First-principles data

| crystal | symmetry | system | method | remark | result | measured |
|---|---|---|---|---|---|---|
| tetragonal AlW | P4/nmm | - | a learned potential, on a structure that the potential relaxed and DFT didn't | - | MLIP-relaxed volume (no DFT relaxation) 15.26 Å³/atom; formation energy from a machine-learning potential on its own relaxed structure without DFT relaxation -0.094 eV per atom; energy relative to competing phases from a machine-learning potential, on a geometry optimized with the potential but not with DFT 27 meV atom⁻¹ | - |
| monoclinic Ag$_2$O$_3$Se | P2$_1$/c | - | r2SCAN+rVV10 | - | calculated VBM–CBM gap 2.2 eV | band gap = 3.72 eV (powder, diffuse reflectance) |
| hexagonal Br$_3$Sc | P6$_3$/mcm | - | r2SCAN+rVV10 | - | crystallographic density D$_x$ 3.79 g cm⁻³; decomposition energy ΔE$_d$ (compound minus competing phases) 61 meV atom⁻¹; cohesion energy 4.06 eV per atom | Br3Sc (R-3): density = 3.914 g/cm³, cohesive energy = 3.68 eV per atom (heats of formation) |
| tetragonal AlO$_5$Zn$_4$ | I-4 | - | r2SCAN | - | G 43 GPa; elastic modulus 118 GPa | - |
| IrOs2O6 | P42/mnm | - | PBEsol | - | E$_{form}$ -1.0 eV per atom | - |
| phenakite (Be$_2$O$_4$Si) | - | - | r2SCAN | - | crystallographic density D$_x$ 2.97 g cm⁻³; decomposition energy ΔE$_d$ (compound minus competing phases) -15 meV atom⁻¹; cohesion energy 6.39 eV per atom | density = 3 g/cm³ (phenakite, natural, approximate) |
| monoclinic MnO$_{12}$V$_5$ | P2/c | - | derived from displacements and Berry phases for the dielectric response (r2SCAN+U) | - | average frequency ω$_{avg}$ of the polar lattice vibrations 243 cm-1 | - |
| orthorhombic Nb$_3$W | Cmmm | (001)-oriented surface | r2SCAN | - | specific surface energy 2.2 J/m^2 | - |
| tetragonal CrLiO$_4$Pd | P4$_1$22 | - | r2SCAN+U | - | crystallographic density D$_x$ 5.17 g cm⁻³; decomposition energy ΔE$_d$ (compound minus competing phases) -9 meV atom⁻¹ | - |
| hexagonal BiMg$_3$N | P6$_3$/mmc | - | r2SCAN | the magnetic order is undecided | largest atomic magnetic moment 0.06 Bohr magnetons; magnetisation μ$_{0M}$ 0.01 T; magnitude of the spin polarisation P at the Fermi energy 55 % | - |
| orthorhombic PtSe$_2$Tl$_2$ | Pbam | (100)-oriented surface | r2SCAN+rVV10 | - | specific surface energy 0.3 J/m^2 | - |
| monoclinic P$_4$Ru | C2/c | - | HSE06 | - | calculated VBM–CBM gap 1.5 eV | P4Ru (r, CdP4 type, P21/c): band gap = 0.38 eV (powder, 300 to 500 K, thermal gap, twice the resistivity activation energy, resistivity vs temperature) |
| Ba4Bi3SnO12 | R-3 | - | r2SCAN+rVV10 | - | crystallographic density D$_x$ 7.81 g cm⁻³; decomposition energy ΔE$_d$ (compound minus competing phases) 18 meV atom⁻¹; cohesion energy 4.89 eV per atom; D(E$_F$) 0.14 per eV per atom | - |
| tetragonal MgNOTi | P4/mmm | - | r2SCAN | - | calculated VBM–CBM gap 0.0 eV | - |
| tetragonal Au$_4$Be$_5$Pd | P4/mmm | - | r2SCAN with the coupling to phonons | - | electronic specific heat coefficient γ calculated with r2SCAN 10.18 mJ/(mol K²) | - |
| tetragonal ordered Mg$_{0.5}$Hg$_{0.25}$Cd$_{0.25}$S | P-42m | (100)-oriented surface | r2SCAN | - | specific surface energy 0.7 J/m^2 | - |
| orthorhombic Al$_2$CuNaTe$_4$ | Pmn2$_1$ | - | a fit to the RPA's screening (on r2SCAN's bands) | - | screening parameter 1.12 Å⁻¹ | - |
| trigonal Bi$_3$KNi$_2$Zr$_2$ | P-3m1 | - | r2SCAN | - | crystallographic density D$_x$ 7.89 g cm⁻³; cohesion energy 4.04 eV per atom; D(E$_F$) 0.317 per eV per atom | - |
| tetragonal CaIn$_2$La$_5$ | I4/mmm | - | r2SCAN | - | crystallographic density D$_x$ 6.11 g cm⁻³; cohesion energy 3.67 eV per atom; D(E$_F$) 1.088 per eV per atom | - |
| ScMnRh2 | P4/mmm | - | r2SCAN | - | G 70 GPa; elastic modulus 183 GPa | - |
| monoclinic AlLu$_3$O$_9$SiSr | P2$_1$/c | - | r2SCAN | - | E$_{form}$ -3.5 eV per atom | - |
| Pa5Ni4In | P4/m | - | r2SCAN | - | calculated VBM–CBM gap 0.0 eV | - |
| cubic CoF$_6$LiTl$_2$ | Fm-3m | - | r2SCAN | - | crystallographic density D$_x$ 7.12 g cm⁻³; decomposition energy ΔE$_d$ (compound minus competing phases) 12 meV atom⁻¹; cohesion energy 3.86 eV per atom | - |
| monoclinic AlBO$_3$ | C2/m | temperature: 300 | r2SCAN | - | phonon thermal conductivity along the c axis at 300 K from r2SCAN Boltzmann transport calculations 54.89 W/(m K) | - |
| orthorhombic Lu$_3$Se$_2$Si | Immm | spin-orbit: if heavy | Ziman's formula (on r2SCAN's electron-phonon coupling, with PBEsol's spin-orbit correction) | - | (1/ρ)(dρ/dT) of the phonon-limited resistivity at 300 K in r2SCAN with any SOC correction 0.359 % per K | - |
| tetragonal Cs$_2$Cu$_2$Se$_4$Ti | P4$_2$/mcm | - | r2SCAN+rVV10 | - | V/N 27 Å³/atom | volume = 27.08 Å³/atom (153 K, diffraction) |
| monoclinic IrP$_2$ | P2$_1$/c | - | r2SCAN | - | crystallographic density D$_x$ 9.22 g cm⁻³; decomposition energy ΔE$_d$ (compound minus competing phases) -137 meV atom⁻¹; cohesion energy 5.46 eV per atom | density = 9.325 g/cm³ (x-ray) |
| Zr2CI2 | P3m1 | - | r2SCAN+D4 | without spin-orbit coupling | calculated VBM–CBM gap 0.0 eV | - |
| cubic As$_4$K$_6$Mg$_3$S$_{14}$ | I2$_1$3 | (110)-oriented surface | r2SCAN | - | specific surface energy 0.4 J/m^2 | - |
| monoclinic Mn$_3$O$_8$Ti | Pm | - | r2SCAN+U | - | compression modulus 141 GPa | - |
| monoclinic AlO$_4$W | C2/m | temperature: 300 | r2SCAN | - | phonon thermal conductivity κ$_{ph}$ in the direction where it is highest, from the Boltzmann equation with r2SCAN at 300 K 47.13 W/(m K); mean κ$_{lat}$ at 300 K with no phonon–isotope scattering (r2SCAN phonon BTE) 34.22 W/(m K); four-phonon contribution to the total scattering rate of heat-carrying phonons at 300 K (BTE, r2SCAN) 2.5 %; thermal-conductivity-weighted median phonon mean free path at 300 K from r2SCAN BTE calculations 75.4 nm; κ$_L$ along a at 300 K (BTE, r2SCAN) 26.18 W/(m K); κ$_{ph}$(300 K) parallel to b from the Peierls–Boltzmann equation at the r²SCAN level 47.13 W/(m K) | - |
| cubic LiSc₃O₃N | Pm3̄m | - | r2SCAN, for the best-conducting or the mean polarisation | - | ħω_p of the lowest plasmon (most conductive polarisation or polarisation average) 2.28 eV | - |